rock-salt VN (Fm-3m) by optB86b-vdW => longitudinal sound velocity 9.36 km/s, transverse acoustic velocity 5.11 km/s, T_Debye 820 K [experiment: Debye temperature 420 K (B1, calorimetric, computed per mole of metal atoms, not per mole of all atoms, low-temperature specific heat)]
alpha-niobium dioxide (I4_1/a, no. 88) by PBE+D3 => longitudinal sound velocity 7.52 km/s, transverse acoustic velocity 3.75 km/s, T_Debye 548 K [experiment: longitudinal speed of sound 7.877 km/s (tetragonal, 298 K, Hill average from single-crystal constants, ultrasonic pulse), transverse speed of sound 4.069 km/s (tetragonal, 298 K, Hill average from single-crystal constants, ultrasonic pulse), Debye temperature 594.8 K (tetragonal, 296 K, from elastic constants, Hill average of measured single-crystal constants)]
strontium (Fm-3m, no. 225) by LDA => longitudinal sound velocity 2.89 km/s, transverse acoustic velocity 1.65 km/s, T_Debye 138 K [experiment: longitudinal speed of sound 2780 m/s (293 K), transverse speed of sound 1530 m/s, or 1.53 km/s (fcc, 298 K), Debye temperature 147 K (fcc)]
Gd3Ga5O12 garnet by rVV10 => longitudinal sound velocity 6.13 km/s, transverse acoustic velocity 3.34 km/s, T_Debye 480 K [experiment: longitudinal speed of sound 6.393 km/s (garnet, single crystal, 298 K, Hill average of single-crystal constants, adiabatic, ultrasonic pulse), transverse speed of sound 3.529 km/s (garnet, single crystal, 298 K, Hill average of single-crystal constants, adiabatic, ultrasonic pulse), Debye temperature 515 K (garnet, from elastic constants)]
YbB6 (Pm-3m) by r2SCAN+D3 => longitudinal sound velocity 7.04 km/s, transverse acoustic velocity 3.98 km/s, T_Debye 564 K [experiment: Debye temperature 450 K (diffraction, x-ray)]
Tl-2212 (Tl2212) by r2SCAN+rVV10 => longitudinal sound velocity 4.75 km/s, transverse acoustic velocity 2.64 km/s, T_Debye 357 K [experiment: Debye temperature 250 K (calorimetric, low-temperature limit, approximate)]
α-dysprosium by vdW-DF3-opt2 => longitudinal sound velocity 2.95 km/s, transverse acoustic velocity 1.70 km/s, T_Debye 180 K [experiment: longitudinal speed of sound 2960 m/s (hcp, 293 K), transverse speed of sound 1720 m/s, Debye temperature 186 K (low-temperature value)]
lanthanum oxysulfate (C2/c, no. 15) by rVV10 => longitudinal sound velocity 5.54 km/s, transverse acoustic velocity 2.78 km/s, T_Debye 384 K [experiment: Debye temperature 360 K (powder, calorimetric, common value for Y, La, Eu compounds, ±50 K)]
rock-salt zirconium monocarbide (Fm-3m, no. 225) by PBE => longitudinal sound velocity 8.18 km/s, transverse acoustic velocity 4.97 km/s, T_Debye 694 K [experiment: longitudinal speed of sound 8.24 km/s (298 K), Debye temperature 690 K (NaCl type, from elastic constants)]
niobium metal by r2SCAN+D4 => longitudinal sound velocity 4.95 km/s, transverse acoustic velocity 1.69 km/s, T_Debye 206 K [experiment: longitudinal speed of sound 5068 m/s (293 K), transverse speed of sound 2.039 km/s (bcc, polycrystal, textured, <110> along BD), Debye temperature 265 K (calorimetric, fit at T near theta/2)]
hcp Tc (P63/mmc) by r2SCAN+D3 => longitudinal sound velocity 6.64 km/s, transverse acoustic velocity 3.44 km/s, T_Debye 474 K [experiment: longitudinal speed of sound 6220 m/s (hcp, polycrystal, 298 K), transverse speed of sound 3270 m/s (hcp, polycrystal, 298 K), Debye temperature 411 K (A3)]
monoclinic KLuW by BEEF-vdW => longitudinal sound velocity 3.87 km/s, transverse acoustic velocity 1.69 km/s, T_Debye 215 K [experiment: Debye temperature 303 K (calorimetric, T^3 term of the low-temperature heat capacity)]
rock-salt lithium chloride (Fm-3m, no. 225) by vdW-DF2 => longitudinal sound velocity 5.42 km/s, transverse acoustic velocity 3.13 km/s, T_Debye 394 K [experiment: longitudinal speed of sound 5.26 km/s (298 K), transverse speed of sound 3.052 km/s (rock salt, 295 K, Hill average of single-crystal constants, ultrasonic pulse), Debye temperature 422 K]
L10 iron platinum by vdW-DF3-opt2 => longitudinal sound velocity 4.82 km/s, transverse acoustic velocity 2.62 km/s, T_Debye 362 K [experiment: FePt (L1_0, P4/mmm): Debye temperature 340 K (correlated Debye model)]
B20 PdGa by r2SCAN => longitudinal sound velocity 4.73 km/s, transverse acoustic velocity 2.37 km/s, T_Debye 323 K
YAG (yttrium aluminum garnet) (Ia-3d, no. 230) by revTPSS => longitudinal sound velocity 8.41 km/s, transverse acoustic velocity 4.84 km/s, T_Debye 721 K [experiment: longitudinal speed of sound 8.56 km/s (garnet), transverse speed of sound 4.95 km/s (Voigt-Reuss-Hill average of measured elastic constants), Debye temperature 710 K (polycrystal, from elastic constants, ultrasonic pulse-echo speeds of sound)]
CrB-type ZrNi by revTPSS => longitudinal sound velocity 5.19 km/s, transverse acoustic velocity 2.29 km/s, T_Debye 296 K [experiment: Debye temperature 270 K (CrB type)]
rock-salt potassium iodide by rVV10 => longitudinal sound velocity 2.71 km/s, transverse acoustic velocity 1.46 km/s, T_Debye 129 K [experiment: longitudinal speed of sound 2.57 km/s (298 K), transverse speed of sound 1.382 km/s (rock salt, single crystal, 295 K, Hill average of single-crystal constants, ultrasonic pulse), Debye temperature 125.4 K (rock salt, from elastic constants)]
yttrium hexaboride (Pm-3m, no. 221) by revPBE+D3 => longitudinal sound velocity 8.67 km/s, transverse acoustic velocity 4.60 km/s, T_Debye 646 K [experiment: Debye temperature 570 K (diffraction, x-ray)]
yttrium nickel borocarbide (I4/mmm, no. 139) by optB86b-vdW => longitudinal sound velocity 6.88 km/s, transverse acoustic velocity 3.51 km/s, T_Debye 525 K [experiment: Debye temperature 489 K (calorimetric, specific heat)]
lanthanum(III) sulfide (Pnma, no. 62) by r2SCAN => longitudinal sound velocity 4.94 km/s, transverse acoustic velocity 2.65 km/s, T_Debye 300 K [experiment: Debye temperature 317 K (α)]
stibnite antimony(III) sulfide by rVV10 => longitudinal sound velocity 3.37 km/s, transverse acoustic velocity 1.80 km/s, T_Debye 196 K [experiment: Debye temperature 310 K (orthorhombic)]
rubidium osmium oxide RbOs2O6 (Fd-3m, no. 227) by PBE+D3 => longitudinal sound velocity 5.89 km/s, transverse acoustic velocity 3.44 km/s, T_Debye 464 K [experiment: Debye temperature 186 K (β-pyrochlore)]
Magnéli phase tetravanadium heptoxide by RPBE => longitudinal sound velocity 8.03 km/s, transverse acoustic velocity 4.24 km/s, T_Debye 643 K [experiment: Debye temperature 729 K]
AlB2-type manganese diboride by MS2 => longitudinal sound velocity 8.97 km/s, transverse acoustic velocity 5.62 km/s, T_Debye 919 K [experiment: Debye temperature 630 K (calorimetric, low temperature, acoustic modes only convention, low-temperature heat capacity)]
spinel MnCr2S4 (Fd-3m) by vdW-DF2 => longitudinal sound velocity 5.83 km/s, transverse acoustic velocity 3.17 km/s, T_Debye 390 K
hcp Sc (P63/mmc) by SCAN => longitudinal sound velocity 5.83 km/s, transverse acoustic velocity 3.36 km/s, T_Debye 379 K [experiment: longitudinal speed of sound 5.57 km/s, transverse speed of sound 3.07 km/s (polycrystal, transducer transit time), Debye temperature 360 K (calorimetric, low-temperature limit)]
fluorite-type lutetium dihydride by optB88-vdW => longitudinal sound velocity 4.33 km/s, transverse acoustic velocity 2.55 km/s, T_Debye 381 K [experiment: Debye temperature 361 K]
tetradymite-type Sb2Te2Se by r2SCAN => longitudinal sound velocity 2.70 km/s, transverse acoustic velocity 1.57 km/s, T_Debye 149 K
rock-salt EuTe (Fm-3m) by PBE => longitudinal sound velocity 3.12 km/s, transverse acoustic velocity 1.87 km/s, T_Debye 184 K [experiment: Debye temperature 140 K (calorimetric, specific heat)]
alunite (KAl3(SO4)2(OH)6) by PBE+D3 => longitudinal sound velocity 6.87 km/s, transverse acoustic velocity 4.30 km/s, T_Debye 655 K
chalcopyrite ZnGeAs2 (I-42d) by rVV10 => longitudinal sound velocity 4.56 km/s, transverse acoustic velocity 2.64 km/s, T_Debye 300 K [experiment: transverse speed of sound 2.73 km/s, Debye temperature 263 K (from elastic constants)]